First-principles data

According to DFT (r2SCAN), rhombohedral Zn₃Cd₄S₆Se in R3m, #160 has a directional harmonic mean hole mass ⟨1/mh*⟩⁻¹ of 0.483 m_0.
According to DFT (r2SCAN), orthorhombic NbKS₃ in Amm2, #38 (remark: doubtful: it relaxed to a cell whose proportions differ from the given one's by over 8%) has an atomic volume of 24.9 Å3/atom.
At the DFT-PBEsol level, Ti8CoZn3 in P4/mmm (+1.5% shear strain between [110] and [001]) shows a total magnetic moment per atom of 0.02 μB/atom.
According to hybrid DFT (HSE06), Ag3VSSe3 in R3m has a length of lattice vector a of 8.635 Å, a cell parameter along the c axis of 11.04 Å, a D_calc of 4.498 g cm⁻³ and an average nearest-neighbor distance of 2.372 Å.
At the hybrid DFT (HSE06) level, CuAgSbO3 in Pc (at 2.5 GPa) shows a theoretical lowest direct bandgap of 2.426 eV and a directional harmonic mean hole mass ⟨1/mh*⟩⁻¹ of 1.943 m_0.
At the hybrid DFT (HSE06) level, tetragonal Ni₈Pd₂CoMn in I4mm, #107 shows a total magnetic moment per atom of 1.09 μB/atom.
According to PET-OMat-S (machine-learned potential), Fe6In2N in P4/mmm has a min. optical phonon freq. at Γ (imag. as negative) of 92.49 cm⁻¹.
According to DFT (r2SCAN), tetragonal CaNa₂SiSe₄ in I-42m, #121 has an atomic volume of 26.3 Å3/atom.
According to DFT (r2SCAN), tetragonal Sn₁₃C in I-4m2, #119 has a heat of formation of 0.27 eV/atom.
At the DFT-PBEsol level, cubic Y₄C₃ in I-43d, #220 (under an applied pressure of 1.5 GPa) shows an atomic volume of 16.5 Å3/atom.
According to DFT-PBEsol, CaNb2O6 in Pbcn has a directional harmonic mean hole mass ⟨1/mh*⟩⁻¹ of 2.422 m_0.
According to r²SCAN-L, SrNiAgSi in R3m (remark: doubtful: it includes the strain energy of another functional's geometry) has a heat of formation of -0.25 eV/atom.
At the DFT (LDA) level, VIrCoNi in Pmmm shows a heat of formation of -0.34 eV/atom.
According to DFT (LDA), rhombohedral Ga₅Ni₂RhRu₂ in R-3m, #166 (uniaxially strained by +1% along [0001]) has an atomic volume of 12.6 Å3/atom.
According to DFT-PBEsol, tetragonal ordered NiGe₀.₂₅Si₀.₇₅ in P4mm, #99 has a length of lattice vector a of 4.460 Å, a cell parameter along the c axis of 4.705 Å, a D_calc of 6.949 g cm⁻³ and an average nearest-neighbor distance of 2.335 Å.
At the hybrid DFT (HSE06) level, tetragonal ordered SrZn₁.₅Cd₂.₅ in P-4m2, #115 (remark: doubtful: it includes the strain energy of another functional's geometry) shows a heat of formation of -0.20 eV/atom.
According to HSE12, orthorhombic NiCo in Pmma, #51 (under an applied pressure of 5 GPa) has a N(E) within ~0.2 eV of EF of 0.374 states/eV per atom, a spin polarisation near the Fermi level of -50.22 % and a largest single-site spin moment (m_max) of 2.182 μ_B. In the lab, NiCo (alloy, Fm-3m) at ambient pressure shows an ordered moment of 1.8 μB (for Co, neutron diffuse scattering).
According to rigid-ion Morse (force field), tetragonal gadolinium oxide in P-4m2, #115 has a total energy with respect to the C2/m structure of 312.9 meV per atom.
At the r²SCAN+D3(BJ) level, triclinic C₁₆H₁₀ZnN₄O₂ in P-1, #2 (under an applied pressure of 1 GPa) shows a min. optical phonon freq. at Γ (imag. as negative) of -92.30 cm⁻¹.
At the r²SCAN+D3(BJ) level, monoclinic Nb₂TaHfS₈ in C2/m, #12 (biaxial ε∥ = +1%, (100) plane) shows a N(E) within ~0.4 eV of EF of 0.377 states/eV per atom, a strain energy of 2.510 meV per atom and an average in-plane stress (tensile positive) of 1.932 GPa.
At the HSE06+D3 level, trigonal silicon diselenide in P-3m1, #164 (biaxial ε∥ = +2.25%, (0001) plane) shows an atomic volume of 22.3 Å3/atom. Measurements on unstrained SiSe2 (Ibam) find a volume of 28.25 Å³/atom (diffraction).
At the GW (G0W0 from r²SCAN) level, ScNbO4 in Cmmm shows a theoretical lowest direct bandgap of 3.712 eV. As measured, ScNbO4 (P2/c) has an optical gap of 4.8 eV (from a fit with excitons, not a Tauc plot, at room temperature, by diffuse reflectance, on a powder).
At the DFT (r2SCAN) level, rhombohedral ScCaS₂ in R-3m, #166 shows a heat of formation of -2.27 eV/atom.
At the PET-OMat-S (machine-learned potential) level, triclinic Al₂TeSe₂ in P1, #1 shows an atomic volume of 28.6 Å3/atom.